We ran r²SCAN+rVV10 on PdCo<sub>2</sub>RuSi<sub>8</sub> in Pmmm, No. 47 and found that its calculated bandgap is 0.00 eV.
When Ni<sub>2</sub>Co<sub>4</sub>Fe<sub>3</sub>Si<sub>3</sub> in P-3m1, No. 164 is calculated with DFT (PBE), the calculated bandgap is 0.00 eV.
We ran DFT (PBE) on TiSnSr<sub>2</sub>O<sub>6</sub> in P4/mmm, No. 123 (P4mm before relaxation) and found that its calculated bandgap is 1.99 eV.
We ran PBE0 on La4LuSc3O12 in P-1 (+4.5% shear strain between [010] and [100]) and found that its calculated bandgap is 6.61 eV.
We ran DFT (r2SCAN) on Sn<sub>4</sub>Ge<sub>3</sub>Si<sub>5</sub> in Cm, No. 8 (under biaxial strain of +2% in the (010) plane, other dimensions fixed) and found that its calculated bandgap is 0.00 eV.
We ran revPBE on Hg5Se4Te in I-4m2 (+2% uniaxial strain along [001]) and found that its calculated bandgap is 0.00 eV.
We ran GFN1-xTB (tight binding) on TiSi6C7 in R3m (-0.75% biaxial strain in the (0001) plane) and found that its calculated bandgap is 0.35 eV.
We ran DFT (PBE) on Cs<sub>2</sub>S in P6<sub>3</sub>/mmc, No. 194 and found that its calculated bandgap is 2.08 eV.
When niggliite (SnPt) is calculated with LDA (VWN)+SOC, the calculated bandgap is 0.00 eV. Measurements on it find a band gap of 0 eV (B8_1, a metal, no gap).
When ordered Ba₀.₅Ca₀.₅HfO₃ in P4/mmm, tetragonal (P = 3 GPa) is calculated with DFT (PBE), the calculated bandgap is 3.62 eV.
We ran HSE06+D3(BJ)-ATM on Nb2TiMoO8 in Cm (remark: not the ground state) and found that its calculated bandgap is 0.00 eV.
We ran TPSS on Sn<sub>7</sub>Ge in P-43m, No. 215 and found that its calculated bandgap is 0.00 eV.
We ran LDA+U on SnTiSrBaO<sub>6</sub> in Pmmm, No. 47 and found that its calculated bandgap is 2.54 eV.
We ran SCAN on Nb<sub>2</sub>TaAsO<sub>10</sub> in Pm, No. 6 and found that its calculated bandgap is 0.60 eV.
When GeSiN2O in Cc (+3% biaxial strain in the (001) plane, other dimensions held) is calculated with PBE0@PBE, the calculated bandgap is 5.33 eV.
We ran HSE06@PBE on Pb2ZrSnO6 in P4mm and found that its calculated bandgap is 3.50 eV.
When cristobalite-type BPO<sub>4</sub> (under biaxial strain of -3% in the (001) plane, other dimensions fixed) is calculated with HSE06@PBE, the calculated bandgap is 9.49 eV.
We ran DFT-LDA on MoWS<sub>4</sub> in P-6m2, No. 187 (under biaxial strain of +3% in the (0001) plane, other dimensions fixed) and found that its calculated bandgap is 0.39 eV. Experiment gives unstrained MoWS4 (alloy, P63/mmc) a band gap of 1.4 eV (photoluminescence at ambient conditions).
When YScO<sub>3</sub> in R3c, No. 161 (lattice fixed to that of ScBiO<sub>3</sub>) is calculated with revPBE, the calculated bandgap is 4.22 eV. In the lab, YScO3 (amorphous) shows a band gap of 6.0 eV (film).
When HfPtSi in Pnma (+3% uniaxial strain along [001]) is calculated with optB88-vdW, the calculated bandgap is 0.00 eV.
When TiZrCa<sub>2</sub>O<sub>6</sub> in I4/m, No. 87 is calculated with hybrid DFT (HSE06), the calculated bandgap is 4.43 eV.
We ran DFT-LDA on Al<sub>2</sub>PAs in R3m, No. 160 and found that its calculated bandgap is 1.30 eV.
We ran HSE06@PBE on SnO<sub>2</sub> in P2<sub>1</sub>, No. 4 and found that its calculated bandgap is 3.73 eV. Measurements on SnO2 (P42/mnm) find a band gap of 3.5 eV (n-type electrode).
When SnPbO<sub>3</sub> in Amm2, No. 38 is calculated with rVV10, the calculated bandgap is 0.91 eV. In experiments on SnPbO3 (Fd-3m), the band gap is 2.8 eV (powder, UV-vis diffuse reflectance).